crystal, space group, case, functional, remark, result, experiment
WVO4, Cmmm, -, DFT-PBEsol, not the ground state, calculated density 7.931 g/cc; average distance from each atom to its closest neighbor 1.940 Å; lattice parameter along the a axis 6.610 Å; b 6.782 Å; c-axis lattice parameter 2.791 Å; ⟨d⟩ from the V site to its 6 NNs 1.949 Å, -
Cr2MnP3, P-3m1, -, DFT-PBEsol, -, calculated density 5.856 g/cc; average distance from each atom to its closest neighbor 2.288 Å; lattice parameter along the a axis 3.074 Å; c-axis lattice parameter 17.46 Å; ⟨d⟩ from the P site to its 6 NNs 2.295 Å, -
Ti3MoS2Se6, P3m1, -, rev-vdW-DF2, -, calculated density 5.172 g/cc; average distance from each atom to its closest neighbor 2.517 Å; lattice parameter along the a axis 3.390 Å; c-axis lattice parameter 25.09 Å; ⟨d⟩ from the Ti site to its 6 NNs 2.536 Å, -
In2NP, R3m, -, DFT-PBE, -, calculated density 5.428 g/cc; average distance from each atom to its closest neighbor 2.296 Å; lattice parameter along the a axis 3.878 Å; c-axis lattice parameter 19.35 Å, -
W3ReS7Te, P3m1, -, rVV10, -, calculated density 7.811 g/cc; average distance from each atom to its closest neighbor 2.467 Å; lattice parameter along the a axis 3.228 Å; c-axis lattice parameter 25.67 Å; ⟨d⟩ from the W site to its 6 NNs 2.444 Å, -
In3GaN4, P-43m, -0.75% biaxial strain in the (001) plane, DFT-PBEsol, -, calculated density 6.823 g/cc; average distance from each atom to its closest neighbor 2.038 Å; shortest center-to-vertex distance in the N coordination polyhedron 1.971 Å; longest center-to-vertex distance in the N coordination polyhedron 2.150 Å; lattice strain Δd/d_0 of the (001) planes 0.959 %, -
YInAlN₃, "Imm2, no. 44", -, DFT (r2SCAN), -, calculated density 6.304 g/cc; average distance from each atom to its closest neighbor 2.177 Å; lattice parameter along the a axis 3.189 Å; b 4.693 Å; c-axis lattice parameter 9.600 Å; ⟨d⟩ from the Y site to its 6 NNs 2.355 Å, -
BaVS₃, "P6₃/mmc, no. 194", -, DFT-PBEsol, -, calculated density 4.515 g/cc; average distance from each atom to its closest neighbor 2.539 Å; lattice parameter along the a axis 6.585 Å; c-axis lattice parameter 5.572 Å; ⟨d⟩ from the V site to its 6 NNs 2.351 Å, "density 4.28 g/cm³ (hexagonal, X-ray diffraction), a = 6.713, c = 5.615 Å (hexagonal, 300 K, synchrotron powder XRD)"
Zn₂Sn₂Se₃Te₃, "Cm, no. 8", -, PBE+D3(BJ), -, calculated density 5.871 g/cc; average distance from each atom to its closest neighbor 2.604 Å; lattice parameter along the a axis 14.94 Å; b 3.966 Å; c-axis lattice parameter 9.617 Å; lattice parameter β (conventional cell) 101.3 °, -
CaNi2As2, I4/mmm, -, DFT-PBEsol, -, calculated density 6.362 g/cc; average distance from each atom to its closest neighbor 2.493 Å; lattice parameter along the a axis 4.036 Å; c-axis lattice parameter 9.847 Å; ⟨d⟩ from the Ni site to its 4 NNs 2.332 Å, "a = 4.053, c = 9.9 Å"
K₂AuTlI₆, "P4/mmm, no. 123", -, DFT-PBE, -, calculated density 4.661 g/cc; average distance from each atom to its closest neighbor 3.135 Å; lattice parameter along the a axis 6.073 Å; c-axis lattice parameter 11.99 Å; ⟨d⟩ from the Tl site to its 6 NNs 3.104 Å, -
SrSi₂, "I4/mmm, no. 139", -, DFT-PBE, -, calculated density 2.779 g/cc; average distance from each atom to its closest neighbor 2.509 Å; lattice parameter along the a axis 4.505 Å; c-axis lattice parameter 8.465 Å; average distance from the Si site to its first coordination shell 2.196 Å, "SrSi2 (cubic, P4332): density 3.35 g/cm³"
HfSiCSn, "Pmm2, no. 25", -, DFT-PBE, -, calculated density 7.548 g/cc; average distance from each atom to its closest neighbor 2.183 Å; lattice parameter along the a axis 3.061 Å; b 3.253 Å; c-axis lattice parameter 7.453 Å; ⟨d⟩ from the Hf site to its 2 NNs 2.813 Å, -
Li₂ZnO₄, "I4₁/amd, no. 141", -, DFT-PBEsol, -, calculated density 3.525 g/cc; average distance from each atom to its closest neighbor 1.885 Å; lattice parameter along the a axis 5.843 Å; c-axis lattice parameter 7.905 Å; ⟨d⟩ from the Li site to its 4 NNs 1.994 Å, -
CSiO₄, "F4̄3m, no. 216", -, DFT-PBEsol, -, calculated density 2.136 g/cc; average distance from each atom to its closest neighbor 1.406 Å; lattice parameter along the a axis 6.866 Å; ⟨d⟩ from the C site to its 4 NNs 1.366 Å, -
CsI₃, "I4/mmm, no. 139", -, DFT-PBEsol, -, calculated density 5.214 g/cc; average distance from each atom to its closest neighbor 3.493 Å; lattice parameter along the a axis 4.940 Å; c-axis lattice parameter 13.41 Å; ⟨d⟩ from the Cs site to its 4 NNs 3.493 Å, CsI3 (Pnma): density 4.47 g/cm³
InGa2P2Sb, Imm2, -, DFT-PBEsol, -, calculated density 4.995 g/cc; average distance from each atom to its closest neighbor 2.437 Å; lattice parameter along the a axis 4.063 Å; b 12.36 Å; c-axis lattice parameter 5.797 Å; ⟨d⟩ from the P site to its 4 NNs 2.433 Å, -
GaS, "F4̄3m, no. 216", -, PBE+D3(BJ), -, calculated density 3.415 g/cc; average distance from each atom to its closest neighbor 2.524 Å; lattice parameter along the a axis 5.828 Å; closest interatomic contact involving gallium 2.524 Å, GaS (P63/mmc): density 3.86 g/cm³ (298 K)
LiZnN, "P4₂/mmc, no. 131", -, DFT-PBE, -, calculated density 4.708 g/cc; average distance from each atom to its closest neighbor 2.146 Å, "LiZnN (antifluorite type, F-43m): density 4.61 g/cm³"
rock-salt RbBr, Fm-3m, -1.5% biaxial strain in the (110) plane, DFT-PBE, -, calculated density 3.235 g/cc; average distance from each atom to its closest neighbor 3.457 Å; shortest center-to-vertex distance in the Br coordination polyhedron 3.457 Å; longest center-to-vertex distance in the Br coordination polyhedron 3.505 Å; lattice strain Δd/d_0 of the (110) planes 1.218 %, "unstrained RbBr (Fm-3m): density 3.349 g/cm³ (single crystal, 300 K)"
bcc Fe, -, -, DFT-PBEsol, -, calculated density 8.471 g/cc; average distance from each atom to its closest neighbor 2.423 Å; lattice parameter along the a axis 2.798 Å; ⟨d⟩ from the Fe site to its 8 NNs 2.423 Å, "density 7870 kg/m³, or 7.87 g/cm³ (at STP), a = 2.866 Å (bcc)"
MnPtNi₆, "Fm3̄m, no. 225", -0.75% uniaxial strain parallel to [001], DFT-PBEsol, -, calculated density 11.08 g/cc; average distance from each atom to its closest neighbor 2.513 Å; shortest center-to-vertex distance in the Ni coordination polyhedron 2.513 Å; longest center-to-vertex distance in the Ni coordination polyhedron 2.526 Å; mean ε_trans 0.284 %, -
C15 ZrMn2, Fd-3m, -, DFT-PBEsol, -, calculated density 8.023 g/cc; average distance from each atom to its closest neighbor 2.592 Å; lattice parameter along the a axis 6.931 Å; ⟨d⟩ from the Mn site to its 6 NNs 2.451 Å, -
HfCr₂N₃, "I4/mmm, no. 139", -, DFT-PBEsol, -, calculated density 9.210 g/cc; average distance from each atom to its closest neighbor 2.029 Å; lattice parameter along the a axis 3.046 Å; c-axis lattice parameter 12.61 Å; ⟨d⟩ from the Cr site to its 6 NNs 2.124 Å, -
TaVO₅, "P4/nmm, no. 129", -, DFT-PBE, -, calculated density 5.471 g/cc; average distance from each atom to its closest neighbor 1.746 Å; lattice parameter along the a axis 6.850 Å; c-axis lattice parameter 4.035 Å; ⟨d⟩ from the V site to its 6 NNs 2.281 Å, -
Sm2NbVO8, I-4, -, DFT-PBEsol, -, calculated density 6.338 g/cc; average distance from each atom to its closest neighbor 1.890 Å; lattice parameter along the a axis 5.180 Å; c-axis lattice parameter 11.18 Å; ⟨d⟩ from the Sm site to its 8 NNs 2.403 Å, -
PbTiO3, R3m, -, DFT-PBEsol, -, calculated density 8.156 g/cc; average distance from each atom to its closest neighbor 1.993 Å; lattice parameter along the a axis 5.564 Å; c-axis lattice parameter 6.905 Å; ⟨d⟩ from the Pb site to its 12 NNs 2.811 Å, PbTiO3 (P4mm): density 7.9 g/cm³ (single crystal)
NaCl-type AlAs, -, -, DFT-PBEsol, -, calculated density 4.675 g/cc; average distance from each atom to its closest neighbor 2.626 Å; lattice parameter along the a axis 5.251 Å; closest interatomic contact involving aluminum 2.626 Å, AlAs (phase not stated): density 3760 kg/m³ (4 K)
InGaAl₂Sb₄, "P3m1, no. 156", ordered P3m1 structure with 10% unlike-atom pairs, DFT-PBEsol, -, calculated density 4.953 g/cc; average distance from each atom to its closest neighbor 2.684 Å; lattice parameter along the a axis 4.404 Å; c-axis lattice parameter 28.96 Å, -
Sc₄Ga₃AlN₈, "P4̄, no. 81", -, DFT-PBE, -, calculated density 4.206 g/cc; average distance from each atom to its closest neighbor 2.002 Å; lattice parameter along the a axis 4.709 Å; c-axis lattice parameter 9.399 Å; ⟨d⟩ from the Sc site to its 4 NNs 2.098 Å, -
NiZnO₂, "P1, no. 1", -, DFT-PBE, -, calculated density 5.619 g/cc; average distance from each atom to its closest neighbor 1.966 Å; lattice parameter along the a axis 3.209 Å; b 5.768 Å; c-axis lattice parameter 5.798 Å; ⟨d⟩ from the Ni site to its 4 NNs 2.019 Å, -
PbFCl-type CaFBr, P4/nmm, -, DFT-PBEsol, -, calculated density 3.885 g/cc; average distance from each atom to its closest neighbor 2.565 Å; lattice parameter along the a axis 3.839 Å; c-axis lattice parameter 8.062 Å; ⟨d⟩ from the Br site to its 13 NNs 3.423 Å, "a = 3.883, c = 8.05 Å"